InGa2AlP2N2 (P2), [010] axis strained uniaxially by -1% by r2SCAN -> density of states within about 0.2 eV of the Fermi energy 0.044 states/eV per atom, strain energy 0.523 meV atom⁻¹, σ (uniaxial, tension positive) -0.956 GPa
Al7As4Sb3 (R3) by mBJ -> theoretical direct band gap 2.344 eV
AsO2 (C2/c) by PBEsol -> average volume per atom 10.5 A^3/atom [lab value: AsO2 (Pnma): volume = 13.63 Å³/atom (diffraction)]
Hg3ZnSTeSe2 (Amm2) by vdW-DF2 (remark: without LO-TO splitting) -> maximum zone-center phonon frequency (no LO-TO splitting) 188 cm^-1
SrSe2 (C2/c), using the CaSe2 cell parameters by HSE06 -> theoretical band gap Eg 1.20 eV
MgMnNi2N (P4/mmm) by LAK (remark: doubtful) -> formation energy from the elements -0.20 eV per atom
Ni2CoTaO6 (R3) by r2SCAN+rVV10 -> total magnetic moment per atom 0.40 μB/atom
Ni4Cu5In3 (P3m1) by r2SCAN -> formation energy from the elements 0.00 eV per atom
HfO2 (hafnia) (Pmn21), [100]–[010] shear strain: +3.38% by HSE06+BSE -> lowest direct exciton binding energy 0.591 eV, n_BSE(589 nm) 2.235 [lab value: unstrained HfO2 (phase not stated): refractive index = 1.95 (infrared)]
SiO2 (silicon dioxide) (P212121), ε_biax = +1% in the (001) plane, all other strains zero by PBEsol -> theoretical band gap Eg 5.54 eV [lab value: unstrained SiO2 (phase not stated): band gap = 9.0 eV (indirect)]
W3NbAl2N2 (P3m1) by PET-MAD-S 1.6 (machine-learned potential) -> elastic stiffness c44 142.3 GPa, Poisson's ratio (Voigt–Reuss–Hill average) 0.261, longitudinal sound speed in the polycrystalline material 5.780 km s⁻¹, aggregate shear-wave velocity VS 3.286 km s⁻¹, Debye temperature from elastic constants 464.0 K
WTiCrC3 (P-6m2), P-6m2 configuration, 14% heteroatomic pairs by optB86b-vdW -> total magnetic moment per atom 0.09 μB/atom
In2SnGeGa2Se6 (Amm2), under biaxial strain of +0.75% in the (001) plane by r2SCAN -> average volume per atom 24.0 A^3/atom
Mg4CdS3Se2 (R3m) by HSE06 -> theoretical band gap Eg 2.13 eV
YSc2InC (P4/mmm) by SevenNet-0 (machine-learned potential) (remark: without LO-TO splitting) -> maximum zone-center phonon frequency (no LO-TO splitting) 419 cm^-1
Au3PdSn3 (R-3) by rev-vdW-DF2 -> density of states within about 0.4 eV of the Fermi energy 0.393 states/eV per atom
C10H4N4S4 (P21/c), at 2 GPa by HSE06+D3 -> length of lattice vector a 5.595 Å, unit-cell parameter b 5.727 Å, cell parameter along the c axis 16.55 Å, density 1.968 g/cm³, average nearest-neighbor distance ⟨dNN⟩ 1.301 Å, distance from carbon to the closest atom in its first coordination shell 1.077 Å [lab value: C10H4N4S4 (P21/c): a = 5.814, b = 5.81, c = 17.366 Å (single crystal, 291 K, single-crystal X-ray diffraction, on the paper's own axes)]
Sn2Cd2S3Te (P4mm), using the Pb2Cd2S3Te cell parameters by SCAN -> density of states within about 0.2 eV of the Fermi energy 0.053 states/eV per atom
Pt2PdSi2 (P4/mbm) by r2SCAN -> density of states within about 0.2 eV of the Fermi energy 0.129 states/eV per atom
TiNb2WC4 (R3m) by PBEsol -> density of states within about 0.2 eV of the Fermi energy 0.345 states/eV per atom, G_Hill 215.8 GPa, VRH Young's modulus 529.5 GPa, elastic stiffness c11 602.2 GPa, elastic stiffness c12 162.5 GPa, elastic stiffness c13 205.1 GPa
SrNbSb2 (R-3m) by PET-OMAD-S (machine-learned potential) -> formation energy from the elements -0.43 eV per atom
Ti5Ir (C2/m) by LDA -> density of states within about 0.2 eV of the Fermi energy 1.482 states/eV per atom
Fe4N3 (I4/mmm), spins ferromagnetic by RPA@PBEsol (remark: doubtful: it includes the strain energy of another functional's geometry) -> formation energy from the elements 0.16 eV per atom
Sr3GeO (Pnma) by PBEsol -> average volume per atom 25.2 A^3/atom [lab value: volume = 25.73 Å³/atom (diffraction)]